When FeCo3Al2 in P4/mmm (gap: HSE06) is calculated with an index that was given by hand (remark: with an index that was given by hand), the mask-induced best-focus difference between two pitches is 12.4 nm, the thickness giving an optical density (OD) of 3 at a wavelength of 193 nm is 57 nm, the image contrast of the mask's dense lines is 92.9 %, the thin-film refractive index (n) at λ = 193 nm is 1.10 and the film extinction coefficient at 193 nm is 1.98.

When BaCrTeO6 in C2 is calculated with r2SCAN+U, the volumetric mass density is 5.16 g cm⁻³ and the energy relative to the most stable decomposition products is 19 meV atom⁻¹.

We ran r²SCAN on Fe5Pd7 (113) in P4/mmm and found that its work function is 4.70 eV.

When V6CrSi in Pm-3 is calculated with r²SCAN, the volumetric mass density is 6.20 g cm⁻³, the energy relative to the most stable decomposition products is 24 meV atom⁻¹, the E_coh per atom is 4.76 eV atom⁻¹ and the N(E_F) is 0.53 per eV per atom.

We ran r²SCAN on GeMoO4 in C2/m (temperature: 300) and found that its four-phonon (4ph) share of scattering among the phonons responsible for heat transport at 300 K from the Peierls–Boltzmann equation in r2SCAN is 2.6 % and its Λ_50 at 300 K (phonon BTE, r2SCAN) is 71.3 nm.

When V3Mn3Si2 in R3m is calculated with r²SCAN, the volumetric mass density is 6.58 g cm⁻³, the energy relative to the most stable decomposition products is 45 meV atom⁻¹, the E_coh per atom is 4.52 eV atom⁻¹ and the N(E_F) is 0.41 per eV per atom.

When Gd7Ir2Se2 (021) in Imm2 is calculated with r²SCAN, the specific surface energy is 0.87 J/m².

When CaGa4O7 in C2/c (temperature: 300) is calculated with HSE, the HSE06 BTE lattice thermal conductivity κ_L in the best-conducting direction at 300 K is 11.03 W m⁻¹ K⁻¹, the κ_L,avg (300 K, isotopically pure, BTE, HSE06) is 8.51 W m⁻¹ K⁻¹, the fraction of the scattering of heat-carrying phonons arising from four-phonon (4ph) processes in an HSE06 Boltzmann transport calculation at 300 K is 7.1 %, the phonon mean free path at 50% cumulative lattice thermal conductivity at 300 K (BTE, HSE06) is 48.4 nm, the HSE06 lattice thermal conductivity in the a direction at 300 K from the phonon BTE is 7.20 W m⁻¹ K⁻¹ and the κ_lat along the b axis at 300 K from the phonon Boltzmann equation in HSE06 is 7.14 W m⁻¹ K⁻¹.

When HgCd3Te4 in P-43m is calculated with r2SCAN+rVV10, the κ_lat along the a axis at 300 K from the phonon Boltzmann equation in r2SCAN is 1.24 W m⁻¹ K⁻¹, the lattice thermal cond. κ_latt ∥ b (T = 300 K, r2SCAN, Boltzmann eq.) is 1.24 W m⁻¹ K⁻¹, the lattice thermal conductivity κ_L in the c direction at 300 K from the phonon BTE with the r2SCAN functional is 1.24 W m⁻¹ K⁻¹, the Λ_50 at 300 K (phonon BTE, r2SCAN) is 14.3 nm, the lattice contribution to the thermal conductivity at 300 K (directional average, single isotope per element, r2SCAN + BTE) is 1.25 W m⁻¹ K⁻¹ and the four-phonon (4ph) share of scattering among the phonons responsible for heat transport at 300 K from the Peierls–Boltzmann equation in r2SCAN is 37.4 %.

When Ni4FeS4 in I-42m is calculated with r²SCAN, the net magnetic moment μ is 0.01 μB/atom.

We ran r2SCAN+DMFT at 600 K with a fixed double counting, paramagnetic, with an assumed rate for phonons on NdFe6Ga6 in Immm and found that its DMFT resistivity at 600 K is 149 μΩ-cm and its DMFT thermopower in the paramagnetic state at 600 K is -4 μV K⁻¹.

We ran r2SCAN+rVV10 on Li2BaMg2Si2 in R-3m and found that its shear modulus of elasticity is 35 GPa and its modulus of elasticity is 83 GPa.

When BaIn2P2 in P63/mmc is calculated with G₀W₀@r2SCAN, the G₀W₀ valence-band complexity factor is 1.5, the G0W0 hole effective mass along the lightest direction is 0.08 m0, the maximum directional hole effective mass (G₀W₀) is 0.43 m0, the assured G₀W₀ valence-band complexity factor is 1.5 and the assured DOS mass m_d* for holes from G₀W₀ is 0.23 m0.

When Mg4CdTe5 in P3m1 (temperature: 300, mass of: Cd, mass: 24.3) is calculated with Boltzmann equation in r2SCAN, with Cd's mass set to 24.3, the four-phonon contribution to the total scattering rate of heat-carrying phonons at 300 K with one element's mass modified (BTE, r2SCAN) is 18.0 %, the phonon MFP at 50% κ_L accumulation at 300 K from the r2SCAN BTE with the atomic mass of one element modified is 132.5 nm, the κ_L along a at 300 K (BTE, r2SCAN, one element's mass modified) is 10.68 W m⁻¹ K⁻¹, the r2SCAN lattice thermal conductivity κ_lat in the b direction at 300 K from the Boltzmann transport equation with one element's mass altered is 10.68 W m⁻¹ K⁻¹ and the phonon thermal conductivity in the c direction at 300 K from the BTE with r2SCAN force constants and one element assigned a different mass is 9.59 W m⁻¹ K⁻¹.

We ran HSE on PmTiO3Cl in C2/m (remark: 4f levels left out) and found that its calculated direct band gap is 5.07 eV and its calculated E_g^SOC is 5.04 eV.

We ran r²SCAN on the (30-31) surface of BaPd4Ga6 in P-6m2 and found that its specific surface energy is 0.95 J/m².

When Mo2Si in P-31m is calculated with r²SCAN, the ΔH_f is 0.28 eV atom⁻¹.

When MgSnN2 in Pna2_1 is calculated with r2SCAN+rVV10, the compression modulus is 135 GPa.

We ran r2SCAN+rVV10 on Ge2Te3 in C2 and found that its compression modulus is 17 GPa.

When Mg2TeSe in R3m is calculated with r²SCAN, the net magnetic moment μ is 0.00 μB/atom.

When Sc5O6 in C2/m is calculated with anisotropic Eliashberg theory in r2SCAN, the T_c (anisotropic Eliashberg, r2SCAN) is 6.1 K.

In experiments on LaVO4 (P21/c), the highest zone-centre phonon is 882 cm⁻¹ (single crystal, polarized Raman). When tetragonal LaVO4 in I4_1/amd is calculated with r²SCAN, the highest zone-centre vibrational wavenumber excluding the longitudinal-optical (LO) shift is 884 cm^-1, the Raman shift of the strongest line from 120 to 400 cm⁻¹ is 375 cm^-1, the Raman scattering efficiency of the strongest peak in the 120–400 cm⁻¹ range is 286.4 10⁻⁹ per cm and steradian, the area of the most intense Raman band in the 120–400 cm⁻¹ range as a percentage of the full-spectrum area is 26 % and the total Raman scattering efficiency in the 120–400 cm⁻¹ range (excluding LO modes) is 548.8 10⁻⁹ per cm and steradian.

When Li8GeO6 in P6_3cm (wavelength: 193, thickness: 2000, diameter: 50, bias: 3, gap: HSE06, bands: semilocal, shift: 0.75) is calculated with a photodiode's simulation (drift-diffusion from r2SCAN and HSE06, with an input set by hand) (remark: with an input set by hand), the bandwidth (BW) as a photodiode is 2.90 GHz, the QE at 193 nm is 97 %, the bandwidth-efficiency product is 2.80 GHz and the saturation photocurrent density is 183.0 A/cm².

We ran GGA-PBEsol on Y4BS3 in Cmmm and found that its ΔH_f is -1.73 eV atom⁻¹.